Calculated properties

At the GW (G0W0@PBE) level, MoZrN2 (P-6m2) shows a mean density of states in a window of roughly ±0.2 eV centred on E_F of 0.403 states/eV per atom.

According to r2SCAN meta-GGA, Au6Mn5 (Immm) has a net magnetic moment μ of 0.39 μB/atom.

At the r2SCAN+rVV10 level, Sr2Pd4As3 (I-4m2) (at 4 GPa) shows a mean density of states in a window of roughly ±0.2 eV centred on E_F of 0.408 states/eV per atom.

At the DFT (PBEsol) level, Ni3ZnO7 (R-3) shows a calculated bandgap energy of 0.77 eV.

According to r2SCAN meta-GGA, NpNi2Ge2 (P4/mmm) (+0.5% uniaxial strain along [001]) has a volume per atom of 16.2 Å3/atom.

According to r2SCAN meta-GGA, HgSe2 (Fm-3m) (on the lattice of ZnSe2) has an average nearest-neighbor distance of 2.751 Å and a ⟨d_NN⟩ (Hg site, 8-fold coordination) of 2.751 Å.

At the SCAN level, In2Ge (Fm-3m) (remark: doubtful) shows a mean density of states in a window of roughly ±0.2 eV centred on E_F of 0.223 states/eV per atom.

According to HSE06+D3(BJ), C20H18N4 (P-1) (remark: doubtful: the cell isn't fully relaxed) has a calculated direct gap E_g,dir of 2.976 eV.

According to r2SCAN meta-GGA, SrPb3V2O8 (Amm2) has a crystal density of 8.286 g/cm³, an average nearest-neighbor distance of 2.114 Å, an a-axis length of 5.377 Å, a unit cell dimension b of 5.377 Å, a lattice parameter c of 13.02 Å and a ⟨d_NN⟩ (Pb site, 9-fold coordination) of 2.697 Å.

At the DFT (PBEsol) level, TiCoCu (I4mm) (at 7.5 GPa) shows a mean density of states in a window of roughly ±0.2 eV centred on E_F of 0.750 states/eV per atom, an avg. Fermi velocity v_F of 2.121 10⁵ m/s and a spin polarisation of the electronic states near the Fermi level of -4.07 %.

At the PET-MAD-S 1.6 (machine-learned potential) level, Sn7Ge6Si (R3m) shows an isotropic shear modulus μ (Hill approximation) of 25.41 GPa, a modulus of elasticity (Hill average) of 65.27 GPa, a single-crystal elastic constant C11 of 87.60 GPa, a single-crystal elastic constant C12 of 34.27 GPa, a single-crystal elastic constant C13 of 28.58 GPa and a single-crystal elastic constant C33 of 95.54 GPa.

At the DFT-LDA level, Zr2NiAs2 (P63/mmc) shows a mean density of states in a window of roughly ±0.2 eV centred on E_F of 0.184 states/eV per atom.

According to rev-vdW-DF2, YGaO3 (P4mm) has a single-crystal elastic constant C33 of 141.5 GPa, a single-crystal elastic constant C44 of 5.45 GPa and a Poisson's ratio (Hill) of 0.388.

At the DFT (PBEsol) level, CaSe2 (Pna21) shows a harmonic average of the effective mass of holes over crystal directions of 0.356 m_0.

According to Stillinger-Weber (force field), hexagonal diamond silicon (P63/mmc) has a volume per atom of 20.0 Å3/atom. When Si (Fd-3m) is measured, the volume is 20.02 Å³/atom (diffraction).

At the DFT (PBEsol) level, Mn3Cu3Se8 (R-3m) (spins parallel) shows a maximum site-projected spin moment of 2.591 μ_B, a mean density of states in a window of roughly ±0.4 eV centred on E_F of 0.579 states/eV per atom and a spin polarisation of the electronic states near the Fermi level of -10.41 %.